Computed values

In experiments on NdSF (P4/nmm), the volume is 17.76 Å³/atom (diffraction). Calculations on NdSF (P4/nmm) with r2SCAN yield a volume of 17.8 Å³/atom. Calculations on RuIr5Ta2Ge4 (I4/mmm) (+1.6% (001) biaxial strain) with PET-MAD-S 1.6 (machine-learned potential) yield a volume of 14.9 Å³/atom. With PBEsol, we obtain for Ti2Sc3N4 (R-3m) a volume of 11.5 Å³/atom. With PBEsol, we obtain for In2PdNi2 (P3m1) a volume of 16.1 Å³/atom. With r2SCAN, we obtain for ZnCs2Cl3F2 (Amm2) (+0.5% uniaxial strain parallel to [010]) a volume of 27.4 Å³/atom. Calculations on Cu3BeS4 (P-43m) with AM05 yield a volume of 16.2 Å³/atom. Calculations on Ga3AlBP5 (R3m) with BEEF-vdW yield a volume of 19.2 Å³/atom. With HSE06+D3, we obtain for XeF2 (I4/mmm) (+0.75% uniaxial strain along [001]) a volume of 23.1 Å³/atom. With PET-OMat-S (machine-learned potential), we obtain for ZnAuPt2Ba4 (P-6m2) a volume of 40.3 Å³/atom. With optB88-vdW, we obtain for SnZn2SSe2 (Imm2) a volume of 21.3 Å³/atom. With PBEsol, we obtain for AgCoTa (Cmcm) (-0.8% uniaxial strain parallel to [010]) a volume of 14.9 Å³/atom. Calculations on Ga4BAs4Sb (R3m) with PBEsol yield a volume of 22.0 Å³/atom.